r²SCAN gives delafossite AlAgO2 (R-3m) (under uniaxial strain of -0.75% in the [11-20] direction) a strong-absorption edge at α = 10 × 10⁴ cm⁻¹ of 3.379 eV, a reflectance R at λ = 589 nm of 17.71 %, a real refractive index (589 nm) of 2.453, an extinction coefficient at 589 nm of 0.000, a real refractive index (193 nm) of 0.925 and an extinction coefficient at 193 nm of 1.143.
r²SCAN gives CsCl-type SrTe (Pm-3m) (at 2 GPa) an electron band mass of 0.37 m₀.
DD-r2SCANH gives ordered Al0.8Ga0.2N (I-4) a calculated E_g of 5.4 eV.
r²SCAN gives HfAu2Ba2S5 (C2/m) a mass density of 6.886 g/cm^3, an average distance from each atom to its closest neighbor of 2.626 angstrom, a lattice parameter along the a axis of 12.99 angstrom, a b lattice parameter of 4.006 angstrom, a c of 10.48 angstrom and an angle between the a and c axes of the conventional cell of 117.1 °.
HSE06 predicts that Ge2ZnO3 (P2_1/m) (remark: doubtful) has an electron band mass of 1.82 m₀.
PBEsol gives Sr2NbIrO6 (Fm-3m) (remark: doubtful) a harmonic mean of the directional hole effective masses of 1.484 m₀.
r²SCAN predicts that RhNiZnGa (F-43m) (+2.4% biaxial strain in the (110) plane) has a calculated E_g of 0.0 eV.
WC predicts that Al3GaInO8 (Cm) has a calculated E_g of 0.0 eV.
PET-OMAD-S (machine-learned potential) predicts that Bi2SnMg (I-42d) has a G_H of 12.50 GPa, an isotropic Young's modulus in the Voigt–Reuss–Hill (VRH) scheme of 33.38 GPa, an elastic constant C11 of 44.12 GPa, an elastic constant C12 of 29.18 GPa, an elastic constant C13 of 28.06 GPa and an elastic constant C33 of 45.83 GPa.
PBEsol predicts that Nb2MnFeIr2Al2 (P-4m2) (-0.75% biaxial strain in the (001) plane) has a volume per atom of 14 A^3/atom.
PBEsol gives PtDySb (I-4m2) (at 3 GPa) a net spin moment of 0.0 Bohr magnetons per atom.
PET-OMAD-S (machine-learned potential) predicts that Cd2Ca3AsP3 (Cm) has a bulk elastic modulus of 54 GPa.
PBEsol+DMFT gives Ti2MgHfP2 (I4mm) a largest long-lived d-shell local moment in the paramagnetic state of 0.216 μ_B, a largest instantaneous d-shell magnetic moment of 1.653 μ_B and a quasiparticle mass renormalisation of 1.138.
B3LYP predicts that BiNaS2 (Pmmn) has a calculated E_g of 2.2 eV. In the lab, BiNaS2 (alloy, Fm-3m) shows a band gap of 1.4 eV (nanostructure, optical absorption).
N12 predicts that Cu3BeS4 (P-43m) has a bulk elastic modulus of 96 GPa.
r²SCAN predicts that BiNi2SbO8 (Immm) (keeping the Fe2BiSbO8 lattice) has a calculated E_g of 0.0 eV.